Computed values

WNi3Mg2 (space group P4/mmm, #123) by r²SCAN -> volume 13 Å³/atom
Ti7MnGe4 (space group C2/m, #12), -0.8% biaxial strain in the (001) plane by r²SCAN -> volume 15 Å³/atom
AgTlTe2 (space group C2/m) by PET-MAD-S 1.6 (machine-learned potential) -> volume 28 Å³/atom; vs experimental value: AgTlTe2 (I-4m2): volume 29.23 Å³/atom (diffraction)
ordered Si0.5Ge0.5 (space group Fmmm, #69), at 1 GPa by PBEsol -> volume 22 Å³/atom
MgVO3 (space group Cmcm, #63), -3% uniaxial strain along [001] by r²SCAN -> volume 14 Å³/atom; vs experimental value: unstrained MgVO3 (Cmmm): volume 13.88 Å³/atom (diffraction)
Nb2NiAl8 (space group P4/mmm, #123) by r²SCAN -> volume 15 Å³/atom
CrB-type YSi (space group Cmcm), -4.5% uniaxial strain along [010] by CHGNet 0.3.0 (machine-learned potential) -> volume 21 Å³/atom
CdB2TiO6 (space group R-3) by SevenNet-0 (machine-learned potential) -> volume 10 Å³/atom
GaAlPAs (space group R3m), -3% uniaxial strain along [0001] by SCAN0 -> volume 21 Å³/atom
AuCu (space group P213, #198) by LDA -> volume 14 Å³/atom; vs experimental value: AuCu (P4/mmm): volume 14.39 Å³/atom (diffraction)
In2NP (space group P3m1), at 0.5 GPa by PET-OMAD-S (machine-learned potential) -> volume 20 Å³/atom
MgCd3 (space group I4/mmm) by PBEsol -> volume 21 Å³/atom; vs experimental value: MgCd3 (P63/mmc): volume 21.22 Å³/atom (diffraction)
Sr2AuSb (space group Fm-3m, #225) by PET-OMat-S (machine-learned potential) -> volume 31 Å³/atom
Cd3Hg2S4Te (space group Imm2, #44), +3% biaxial strain in the (100) plane by Stillinger-Weber (force field) -> volume 27 Å³/atom
Ti3Si (space group Cmcm, #63) by mBEEF -> volume 15 Å³/atom
KRhS2 (space group P-3m1, #164) by PBEsol -> volume 20 Å³/atom